wolframite InTaO4 [P2/c], +0.5% biaxial strain in the (001) plane
functional: vdW-DF3-opt1
volume: 12 Å³ per atom
experiment: unstrained InTaO4 (P2/c): volume 11.98 Å³/atom (diffraction)

AgSrO2 [P4/mmm]
functional: LDA
volume: 14 Å³ per atom

ordered In0.25Al0.75Sb [I-42m], (100) in-plane biaxial strain of +2%
functional: r2SCAN
volume: 31 Å³ per atom

Cu3Au-type SnPt3
functional: LDA
volume: 16 Å³ per atom
experiment: volume 16.00 Å³/atom (diffraction)

MoSbBi [I4/mmm], at 1 GPa
functional: r2SCAN+D3(BJ)
volume: 25 Å³ per atom

Cu2Ba2SSe2 [C2/m]
functional: PBEsol
volume: 23 Å³ per atom

Ti2HfSiC4 [P3m1]
functional: PBEsol
volume: 13 Å³ per atom

LaLuAg2Cu2Zn6 [Imm2], -0.8% biaxial strain in the (010) plane
functional: HSE06
volume: 18 Å³ per atom

MgCsRbBrCl3 [I4mm], (001) in-plane biaxial strain of +2%
functional: PBEsol+D3(BJ)+SOC
volume: 30 Å³ per atom

SnPd5Se2 [I4/mmm], (001) in-plane biaxial strain of +3%
functional: r2SCAN+D3(BJ)-ATM
volume: 19 Å³ per atom

costibite (CoSbS)
functional: PBEsol
volume: 16 Å³ per atom
experiment: volume 17.15 Å³/atom (diffraction)

AlZnMgCa [F-43m], at 3 GPa
functional: r2SCAN
volume: 20 Å³ per atom

RbKAuAs [Ama2]
functional: r2SCAN+SOC
volume: 31 Å³ per atom

Li6AsO5I [F-43m]
functional: LDA
volume: 12 Å³ per atom

Pd5Hf [Cmmm]
functional: MACE-MPA-0 (machine-learned potential)
volume: 16 Å³ per atom

CdMgSSe [P4/mmm]
functional: PBEsol
volume: 20 Å³ per atom